First-principles data

Crystal	Symmetry	System	Functional	Remark	Result	observed
Fe4N	Pm-3m	+0.5% uniaxial strain along [001]	LDA (VWN)	-	density of states N(E) averaged over approximately EF ± 0.2 eV 1.113 states/eV per atom; spin polarisation of the electronic states near the Fermi level -21.98 %; largest local spin magnetic moment μ_spin 2.819 Bohr magnetons	unstrained Fe4N (perovskite type, Pm-3m): ordered moment = 2 μB (for Fe, Fe(f) site)
Sr₂BiTaO₆	Amm2	-	r²SCAN+rVV10	-	directional harmonic mean hole mass ⟨1/mh*⟩⁻¹ 1.443 m₀	-
GaAlPSb	R3m	-	MACE-MPA-0 (machine-learned potential)	-	bulk modulus 59 GPa	-
YSc₂AlN₄	Cm	-	DFT-PBE	doubtful: the gap is so narrow that the bands may be inverted	directional harmonic mean hole mass ⟨1/mh*⟩⁻¹ 0.423 m₀	-
rock-salt ScAs	Fm-3m	-2% biaxial strain in the (001) plane	DFT (LDA)	-	density of states N(E) averaged over approximately EF ± 0.2 eV 0.138 states/eV per atom; strain energy per atom 13.41 meV atom⁻¹; direction-averaged in-plane stress σip (positive for tension) -5.757 GPa	-
Mg₃Al₂O₆	R3m	+1.6% biaxial strain in the (0001) plane	DFT-PBEsol	doubtful	directional harmonic mean hole mass ⟨1/mh*⟩⁻¹ 2.406 m₀	-
TaP	P-6m2	+2.4% biaxial strain in the (0001) plane	DFT-PBE	-	εzz (z normal to the (0001) plane) -1.634 %	-
TaW5N6	P3m1	-	MACE-MPA-0 (machine-learned potential)	-	c44 49.49 GPa; ν (Hill average) 0.375; isotropic aggregate VP 4.273 km s⁻¹; transverse sound velocity vt of the polycrystalline aggregate 1.910 km s⁻¹; ΘD (elastic) 280.9 K	-
Sc2InAlO6	R3	-	DFT-PBEsol	doubtful	directional harmonic mean hole mass ⟨1/mh*⟩⁻¹ 1.764 m₀	-
ZnCr2O4	Fd-3m	-	DFT-PBEsol	not the ground state	min. optical phonon freq. at Γ (imag. as negative) 175.1 cm^-1	-
AlB₇N₈	Pmm2	at 1 GPa	SevenNet-l3i5+D3(BJ) (machine-learned potential)	-	mean atomic volume 10 Å³ per atom	-
NbMoSe2Te2	-	sheet, +3% biaxial strain in its plane	DFT (LDA)	-	density of states N(E) averaged over approximately EF ± 0.2 eV 0.520 states/eV per atom	-
wurtzite ZnSe	-	+2% biaxial strain in the (0001) plane	vdW-DF-cx	-	min. optical phonon freq. at Γ (imag. as negative) 61.42 cm^-1	-
ZrTi₃Si₃Ge	Pm	-4.5% biaxial strain in the (001) plane	PET-OMat-S (machine-learned potential)	-	mean atomic volume 15 Å³ per atom	-
CuInO₂	P3m1	-	DFT (LDA)	-	mean atomic volume 13 Å³ per atom	CuInO2 (R-3m): volume = 13.60 Å³/atom (diffraction)
2H-PbI₂	-	-2.4% biaxial strain in the (0001) plane	PBEsol+D3(BJ)	-	directional harmonic mean hole mass ⟨1/mh*⟩⁻¹ 0.390 m₀; strain energy per atom 4.140 meV atom⁻¹; direction-averaged in-plane stress σip (positive for tension) -0.737 GPa	-
TaV2MoS6	R3	-	DFT-PBE	doubtful	mean atomic volume 17 Å³ per atom	-
L10 FePt	P4/mmm	-	DFT-PBE	-	density of states N(E) averaged over approximately EF ± 0.2 eV 0.631 states/eV per atom; average band velocity magnitude at EF 5.283 10⁵ m/s; spin polarisation of the electronic states near the Fermi level -37.48 %; largest local spin magnetic moment μ_spin 2.939 Bohr magnetons	ordered moment = 2.8 μB (for Fe, by neutron diffraction, on a bulk sample)
GeSi₅	P3m1	-	Tersoff (force field)	-	mean atomic volume 20 Å³ per atom	-
GdZnTl	P6₃/mmc	+1.6% biaxial strain in the (0001) plane	DFT-PBE	-	net spin moment 2.5 μB per atom	-
GeBiSbTe4	I-4m2	-	PW91	without LO-TO splitting	highest Γ-point phonon frequency 105 cm^-1	-
HgZn₂Sn₃P₆	P4̄m2	-3% biaxial strain in the (001) plane	DFT-PBE	-	εzz (z normal to the (001) plane) 2.910 %	-
Pt2Si	P63/mmc	at 3 GPa	DFT-PBE	-	mean atomic volume 15 Å³ per atom	Pt2Si (I4/mmm) at ambient pressure: volume = 15.49 Å³/atom (diffraction)
LiMg₂O₄	Imma	-	DFT-PBEsol	-	density of states N(E) averaged over approximately EF ± 0.4 eV 0.633 states/eV per atom	-